Computed values

We ran PBEsol+SOC on Ga_W in Ba3W2O9 (R-3c) (1 in 4) and found that its net spin moment of the cell is 2.997 μB, its largest spin moment on one atom is 0.494 μB and its largest orbital moment on one atom, in size is 0.002 μB.

We ran HSE06 on Pd5CuIn4(110) (P4/mmm) (4.5 Å film) and found that its work function is 4.43 eV.

We ran PBEsol on CaNi2Ga (P63/mmc) and found that its volume is 17.4 Å³/atom.

In experiments on NaScP2O7 (P21/c), the volume is 13.09 Å³/atom (293 K, diffraction). When NaScP2O7 (C2) is calculated with PBEsol, the volume is 11.8 Å³/atom.

When VFe2C (Pna21) is calculated with vdW-DF (remark: doubtful), the magnetic moment is 0.65 μB/atom.

When CdSnO3(010) (P21/m) (8.1 Å film) is calculated with SG4, the electron affinity is 4.77 eV.

When the (110) surface of TiNb2Mo3 (P4/mmm) (4.5 Å film) is calculated with HSE03 (remark: doubtful: it includes the strain energy of another functional's geometry), the surface energy is 2.67 J/m2.

When PbCd2Te3 (P1) is calculated with r2SCAN, the computed widest gap near the Fermi level is 1.306 eV and the computed gap between filled and empty levels is 1.306 eV.

We ran SevenNet-0 (machine-learned potential) on FeCoPd4Ni10 (C2/m) and found that its transverse speed of sound in a polycrystal is 1.748 km/s and its elastic Debye temperature is 256.1 K.

When SrMgTiPt2(100) (I-4m2) (4.3 Å film) is calculated with r2SCAN+SOC (remark: doubtful: it includes the strain energy of another functional's geometry), the surface energy is 1.20 J/m2.

We ran HSE06 on Pb_In (site 3 of 3) in In4Ga3AlN8 (Cmm2) (1 in 8) (remark: doubtful: it includes the strain energy of another functional's geometry) and found that its substitution energy is 2.67 eV.

When a neutral Te vacancy (site 5 of 5) in Bi3SbSTe5 (Cm) (30-atom cell, from the pure elements) is calculated with SevenNet-0+D3(BJ) (machine-learned potential), the formation energy is 1.23 eV.

When InBi(010) (Pmmn) (14.1 Å film) is calculated with HISS+SOC (remark: doubtful: it includes the strain energy of another functional's geometry), the surface energy is 0.35 J/m2.

When the (110) surface of TiPtCuAl (F-43m) (6.5 Å film) is calculated with PBEsol, the surface energy is 1.88 J/m2.

We ran LDA on Ca_Y (next to 1 Ni and 6 Pt) in Y3Pt2Ni (P21/m) (1 in 12) (remark: doubtful: it includes the strain energy of another functional's geometry) and found that its substitution energy is 0.75 eV.

When Ba2LaAu(110) (P4mm) (5.5 Å film) is calculated with PBEsol, the density of states within about 0.2 eV of the Fermi level is 1.600 states/eV per atom.

When Nb_Ga^0 in NbZn2Ga (P4/mmm) (32-atom cell, from the pure elements) is calculated with BEEF-vdW (remark: doubtful: it includes the strain energy of another functional's geometry), the formation energy is 1.72 eV.

We ran r2SCAN on the (110) surface of half-Heusler VRuSb (F-43m) (8.4 Å film) and found that its electron affinity is 4.23 eV.

Measurements on undoped MnBi2Te4 (R-3m) find a band gap of 0.17 eV (single crystal, 30 K, infrared interband onset). We ran HSE06 on V_Bi^0 (7-fold site) in MnBi2Te4 (P-1) (28-atom cell) (remark: not the ground state) and found that its computed widest gap near the Fermi level is 0.817 eV, its computed gap between filled and empty levels is 0.000 eV, its net spin moment of the cell is 17 μB and its largest spin moment on one atom is 4.468 μB.

We ran PET-MAD-S 1.6 (machine-learned potential) on Zr3RhN (Cmcm) and found that its formation energy is -1.23 eV/atom.

We ran HSE06 on Pd_In^0 in La2Pd2In (P4/mbm) (30-atom cell) and found that its density of states within about 0.4 eV of the Fermi level is 0.504 states/eV per atom.

When BaPbCa2Te4 (P4/mmm) is calculated with B3PW91 (remark: doubtful: it includes the strain energy of another functional's geometry), the energy of mixing from BaCaTe2 and PbCaTe2 in the P4/mmm structure is 18.17 meV/atom.

We ran PBEsol on ZrCoCu2(100) (I4/mmm) (5.4 Å film) and found that its surface energy is 2.37 J/m2.

We ran r2SCAN on double perovskite Cs2NaLaCl6 and found that its volume is 33.1 Å³/atom.

When Ag2CdSiSSe3 (Cm) is calculated with MS0 (remark: doubtful: it includes the strain energy of another functional's geometry), the formation energy is -0.36 eV/atom.

We ran PBEsol on the (110) surface of CdPo (F-43m) (7.1 Å film) and found that its ionization potential is 4.86 eV.

When CdSn5Se6(010) (C2/m) (6.3 Å film) is calculated with TM (remark: doubtful: it includes the strain energy of another functional's geometry), the surface energy is 0.53 J/m2.

When fluorite PaO2(110) (7.6 Å film) is calculated with PBEsol, the density of states within about 0.2 eV of the Fermi level is 1.230 states/eV per atom.

When Na_Pt in PtCu3 (Pm-3m) (25% Na) is calculated with TM, the density of states within about 0.4 eV of the Fermi level is 0.351 states/eV per atom.

When Pt substituting for Mo in scheelite-type BaMoO4 (I41/a) (1 in 4) is calculated with HSE06, the lattice constant c is 12.84 Å, the mean distance from the doped site to its 4 nearest neighbours is 1.829 Å and the change in volume per atom is -0.651 %.

We ran PBEsol+DMFT on Cr3Ni12Zn (P4/mmm) and found that its largest lasting moment of a d shell in the paramagnet is 3.048 μB and its largest instantaneous moment of a d shell is 3.422 μB.

When Mg_In (site 3 of 4) in In4Ga2AlP7 (R3m) (1 in 12) is calculated with r2SCAN+rVV10, the substitution energy is 0.25 eV.